Calculations on rock-salt InN (Fm-3m) with DFT (LDA) yield a volume of 12.4 Å³/atom. In the lab, InN (P63mc) shows a volume of 15.39 Å³/atom (diffraction).
Calculations on Al2GaAs2Sb (P3m1) with DFT-PBE yield a volume of 25.9 Å³/atom.
Calculations on ordered Hg0.25Zn0.75S0.5Te0.5 (P3m1) (biaxially strained by -1% in the (0001) plane) with Stillinger-Weber (force field) yield a volume of 24.9 Å³/atom.
Calculations on SnCuAg2 (P3m1) (under 8 GPa pressure) with DFT-PBEsol yield a volume of 16.4 Å³/atom.